First-principles data

- Cr12SnSi3 (Fm-3): DFT (r2SCAN) volume 11.8 Å³ per atom
- CsPbBr<sub>3</sub> (Cmcm): DFT-PBEsol volume 37.2 Å³ per atom [expt.: CsPbBr3 (Pnma): volume 39.83 Å³/atom (diffraction)]
- SrLa<sub>2</sub>Sn<sub>2</sub> (P4/mbm): DFT-PBEsol volume 32.9 Å³ per atom
- Cs<sub>2</sub>Mg<sub>2</sub>Zn<sub>6</sub>AsP<sub>5</sub> (Fmm2): DFT (r2SCAN) volume 22.6 Å³ per atom
- Ta<sub>5</sub>V<sub>4</sub>Mo (Cm): MACE-MPA-0 (machine-learned potential) volume 16.0 Å³ per atom
- In<sub>3</sub>Ga<sub>2</sub>As<sub>4</sub>Sb (R3m): r2SCAN+rVV10 volume 27.1 Å³ per atom
- Cd<sub>2</sub>Zn<sub>2</sub>Hg<sub>2</sub>S<sub>3</sub>Se<sub>3</sub> (Cm): Stillinger-Weber (force field) volume 24.6 Å³ per atom
- CdGeAsP (I212121): MACE-MPA-0 (machine-learned potential) volume 24.6 Å³ per atom
- HfMn<sub>4</sub>P<sub>2</sub> (P4<sub>2</sub>/mnm): PET-OMat-S (machine-learned potential) volume 12.3 Å³ per atom
- Al<sub>6</sub>AsSb<sub>5</sub> (C2): DFT-PBEsol volume 28.0 Å³ per atom
- CaMn<sub>2</sub>C<sub>2</sub> (Fddd): DFT-PBEsol volume 11.3 Å³ per atom
- Rb<sub>5</sub>Au<sub>3</sub>O<sub>2</sub> (Pbam): DFT-PBEsol volume 29.2 Å³ per atom [expt.: volume 29.92 Å³/atom (diffraction)]
- Sc<sub>4</sub>HfPd<sub>5</sub> (P4/mmm): PET-OMat-S (machine-learned potential) volume 18.4 Å³ per atom
- PbSnSSe (R-3m): MACE-MPA-0 (machine-learned potential) volume 27.6 Å³ per atom
- Hf<sub>2</sub>TiSe<sub>2</sub>Te<sub>4</sub> (C2/m): vdW-DF3-opt2 volume 27.3 Å³ per atom
- ZrFeP (Pnma): WC volume 13.7 Å³ per atom